At the GFN1-xTB (tight binding) level, Ge1 Si4 Sn1 [Imm2] shows a shear modulus (VRH average) of 33.15 GPa and a VRH Young's modulus of 87.14 GPa.

According to PET-OMat-S (machine-learned potential), Cd4 Se1 Te3 [P4/mmm] has a shear modulus (VRH average) of 22.30 GPa, a VRH Young's modulus of 57.58 GPa, a C11 of 74.88 GPa, a C12 of 36.99 GPa, a C13 of 26.41 GPa and a C33 of 83.71 GPa.

At the DFT (PBEsol) level, CaZnF4 (calcium zinc fluoride) [Cmmm] shows a shear modulus (VRH average) of 28.87 GPa and a VRH Young's modulus of 78.12 GPa.

According to PET-OMat-S (machine-learned potential), full-Heusler MnCo2Si has a shear modulus (VRH average) of 96.44 GPa, a VRH Young's modulus of 250.7 GPa, a C11 of 280.1 GPa, a C12 of 173.3 GPa, a C44 of 143.2 GPa and a Poisson's ratio νH in the Hill approximation of 0.300.

According to PET-OMAD-S (machine-learned potential), Li3BiO4 (lithium bismuth oxide) [Pmn21] has a shear modulus (VRH average) of 27.88 GPa, a VRH Young's modulus of 72.13 GPa, a Poisson's ratio νH in the Hill approximation of 0.293, a polycrystalline longitudinal sound velocity of 4.319 km/s, an isotropic aggregate VS of 2.335 km/s and a Debye temperature from elastic constants of 339.6 K.

At the SevenNet-0+D3(BJ) (machine-learned potential) level, Cu2GaInO4 [P-3m1] shows a shear modulus (VRH average) of 29.86 GPa, a VRH Young's modulus of 83.65 GPa, a C11 of 166.2 GPa, a C12 of 90.89 GPa, a C13 of 113.5 GPa and a C33 of 404.2 GPa.

Experimentally, Cr (Im-3m) has a shear modulus of 115.4 GPa, a Young's modulus of 290 GPa (bcc, 293 K), a C11 of 348.4 GPa (bcc, 300 K), a C12 of 67.8 GPa (bcc, single crystal, 298 K, adiabatic), a C44 of 101 GPa (single crystal) and a Poisson's ratio of 0.21 (bcc). At the MEAM (force field) level, bcc Cr shows a shear modulus (VRH average) of 124.3 GPa, a VRH Young's modulus of 306.5 GPa, a C11 of 344.0 GPa, a C12 of 115.1 GPa, a C44 of 131.3 GPa and a Poisson's ratio νH in the Hill approximation of 0.233.

At the DFT (PBE) level, zinc-blende SiGe [F-43m] shows a shear modulus (VRH average) of 55.96 GPa, a VRH Young's modulus of 134.0 GPa, a C11 of 130.2 GPa, a C12 of 45.63 GPa and a C44 of 67.53 GPa.

According to PET-OMAD-S (machine-learned potential), Ca2YInTe5 [P21] has a shear modulus (VRH average) of 15.66 GPa, a VRH Young's modulus of 40.90 GPa, a Poisson's ratio νH in the Hill approximation of 0.306, a polycrystalline longitudinal sound velocity of 3.196 km/s, an isotropic aggregate VS of 1.690 km/s and a Debye temperature from elastic constants of 179.0 K.

In the lab, Te (P3121) shows a shear modulus of 16.7 GPa (A8), a Young's modulus of 41 GPa, a C11 of 32.7 GPa (single crystal, 295 K, sound velocity), a C12 of 8.45 GPa (single crystal), a C13 of 24.9 GPa (single crystal) and a C33 of 72.2 GPa (trigonal, adiabatic). According to PBE+D3(BJ), Te-I (remark: doubtful) has a shear modulus (VRH average) of 24.01 GPa, a VRH Young's modulus of 59.15 GPa, a C11 of 55.25 GPa, a C12 of 12.27 GPa, a C13 of 33.66 GPa and a C33 of 87.48 GPa.

At the PET-OMAD-S (machine-learned potential) level, Bi1 Ga3 P2 [I-4m2] shows a shear modulus (VRH average) of 30.12 GPa, a VRH Young's modulus of 77.71 GPa, a C11 of 101.1 GPa, a C12 of 36.89 GPa, a C13 of 47.03 GPa and a C33 of 91.40 GPa.

At the PET-OMat-S (machine-learned potential) level, B1 Ga2 In1 Sb4 [P3m1] shows a shear modulus (VRH average) of 13.38 GPa, a VRH Young's modulus of 36.69 GPa, a C11 of 74.62 GPa, a C12 of 32.24 GPa, a C13 of 27.26 GPa and a C33 of 108.7 GPa.

According to MACE-MPA-0+D3(BJ) (machine-learned potential), YScN2 (yttrium scandium nitride) [P-4m2] has a shear modulus (VRH average) of 30.12 GPa, a VRH Young's modulus of 83.67 GPa, a C11 of 175.7 GPa, a C12 of 86.82 GPa, a C13 of 116.0 GPa and a C33 of 140.8 GPa.

According to MACE-MPA-0 (machine-learned potential), Ti3PtPd2Ge3 [Amm2] has a shear modulus (VRH average) of 60.68 GPa and a VRH Young's modulus of 161.1 GPa.

At the SevenNet-0 (machine-learned potential) level, Al2 C1 O1 Zr6 [C2/m] shows a shear modulus (VRH average) of 44.71 GPa and a VRH Young's modulus of 120.7 GPa.

Measurements on Pt (Fm-3m) find a shear modulus of 64 GPa (fcc), a Young's modulus of 169 GPa (resonance), a C11 of 347 GPa (fcc), a C12 of 254 GPa (extrapolated to 0 K) and a C44 of 76.5 GPa (single crystal, 300 K). At the MEAM (force field) level, Pt shows a shear modulus (VRH average) of 66.23 GPa, a VRH Young's modulus of 184.6 GPa, a C11 of 358.6 GPa, a C12 of 254.6 GPa and a C44 of 77.83 GPa.